tetragonal LaOF / PBE / theoretical density 5.905 g/cm^3 / mean nearest-neighbour distance 2.385 angstrom / lattice parameter along the a axis 4.032 angstrom / unit-cell edge length c 6.015 angstrom / ⟨d⟩ from the F site to its 18 NNs 3.297 angstrom; vs observed: a = 4.08, c = 5.798 Å (γ (tetragonal), 298 K, powder X-ray diffraction); LaOF (phase not stated): density = 6.02 g/cm³
Ca2PbSn5 in Pmmm / PBE (remark: doubtful: it includes the strain energy of another functional's geometry) / E_f -0.34 eV per atom
SrYCoO4 in No. 63, Amm2 order with 78% unlike pairs / PW91 / net magnetic moment μ 0.13 μ_B/atom
Al5NP3As in Cm / GFN1-xTB (tight binding) / lowest optical phonon frequency at Γ (imaginary shown as negative) 71.11 1/cm
Ga3P2N in Cc, -2.4% uniaxial strain along [010] / HSE06@PBE / calculated lowest direct bandgap 1.815 eV
NaLiSe2 in P-3m1 / LAK (remark: doubtful: it includes the strain energy of another functional's geometry) / relative energy vs. P63/mmc ordering -14.46 meV/atom
TiVSi4 in No. 22 / r2SCAN / DOS within ~0.2 eV of EF 0.318 states/eV per atom
HfO2 in No. 137, +1.5% biaxial strain in the (001) plane, other dimensions held / PBEsol / mean nearest-neighbour distance 2.070 angstrom / min. Hf–1NN distance 2.070 angstrom / longest Hf–X distance (X = first-shell neighbor) 2.070 angstrom
hexagonal close-packed Zn / PBE / DOS within ~0.2 eV of EF 0.235 states/eV per atom / isotropically averaged Drude plasma energy 9.030 eV / ab-plane unscreened plasma frequency 8.253 eV / c-axis unscreened plasma energy 10.41 eV / bulk resistivity × MFP, directional mean 9.100 10⁻¹⁶ Ω m² / basal-plane ρλ 10.34 10⁻¹⁶ Ω m²; vs observed: plasma energy = 10 eV
InGaO3 in No. 148, -0.8% biaxial strain in the (0001) plane / HSE06@PBE / calculated energy gap 3.37 eV; vs observed: unstrained InGaO3 (β-Ga2O3 type, C2/m): band gap = 3.3 eV (approximate)
Zn2Cl3Br in No. 187 / PBEsol+D3(BJ) (remark: doubtful) / harmonic average of the effective mass of holes over crystal directions 2.202 m_e
Ba2ZrTiO6 in No. 99, -1% uniaxial strain along [100] / PET-MAD-S 1.6 (machine-learned potential) / atomic volume 13.9 Å³ per atom
Co2Cu3Al5 in No. 123, on the lattice of Pt2Cu3Al5 / PBE / mean nearest-neighbour distance 2.611 angstrom / ⟨d⟩ from the Co site to its 14 NNs 2.787 angstrom
PtCu6 in No. 166, -1% biaxial strain in the (0001) plane / PBEsol / calculated energy gap 0.00 eV
Sr2ZrTiO6 in No. 87 / PBE / calculated energy gap 2.60 eV
Nb2TiVS8 in No. 12 / PBEsol / theoretical density 4.179 g/cm^3 / mean nearest-neighbour distance 2.359 angstrom / lattice parameter along the a axis 10.78 angstrom / b-axis length 6.538 angstrom / unit-cell edge length c 6.101 angstrom / angle β between the conventional lattice vectors a and c 90.59 deg
AlB2-type MgB2, at 9 GPa / PW91 / atomic volume 9.1 Å³ per atom; vs observed: MgB2 (P6/mmm) at ambient pressure: volume = 9.68 Å³/atom (diffraction)
CuCrO2 in No. 12, +0.5% biaxial strain in the (001) plane / HSE06 / largest on-site spin moment 2.877 Bohr magnetons; vs observed: CuCrO2 (R-3m): ordered moment = 2.8 μB (for Cr, give or take 0.2, the largest moment of an elliptical helix, at 5 K, by neutron diffraction, on a single crystal)
InBAs2 in R3m / PBE / E_f 0.26 eV per atom
Mn2PCl in No. 187 / PBE / theoretical density 4.223 g/cm^3 / mean nearest-neighbour distance 2.513 angstrom / lattice parameter along the a axis 3.536 angstrom / unit-cell edge length c 6.404 angstrom / ⟨d⟩ from the P site to its 6 NNs 2.421 angstrom
Cs3Bi in No. 225 / LDA / harmonic average of the effective mass of holes over crystal directions 0.536 m_e
Tl2AuNiSn2 in No. 33 / PBE / lattice parameter along the a axis 6.900 angstrom / b-axis length 14.71 angstrom / unit-cell edge length c 5.738 angstrom
NaTi2O3 in No. 164, -1.2% uniaxial strain along [11-20] / MACE-MPA-0 (machine-learned potential) / atomic volume 10.5 Å³ per atom
GeSi5 in P3m1, -2% uniaxial strain along [0001] / HSE06@PBE / calculated energy gap 0.94 eV
TiVGe4 in No. 22 / PBE / lowest optical phonon frequency at Γ (imaginary shown as negative) 74.20 1/cm
BaSrTi2O6 in Fm-3m, +1.5% biaxial strain in the (001) plane / PBE / atomic volume 12.9 Å³ per atom
MgHg3ZnTe5 in No. 44, -0.75% biaxial strain in the (100) plane / PET-OMAD-S (machine-learned potential) / strain energy Es 0.722 meV/atom / mean in-plane stress σ∥ (positive = tensile) -0.471 GPa
GeBi3SbTe7 in P3m1, at 1 GPa / GLLB-SC / electron band mass 0.13 m_e
zinc blende ZnSe / LDA / atomic volume 21.8 Å³ per atom; vs observed: volume = 22.76 Å³/atom (diffraction)
Sr2ScReO6 in No. 225, +1.5% biaxial strain in the (001) plane / PBEsol (remark: doubtful) / spin polarisation of the electronic states near the Fermi level 24.30 % / largest on-site spin moment 0.485 Bohr magnetons
In3PAs2 in I-4m2 / PBE / atomic volume 28.5 Å³ per atom
Pb3CGe2 in No. 8 / PBEsol / d_avg (Pb site to first-shell neighbours) 2.520 angstrom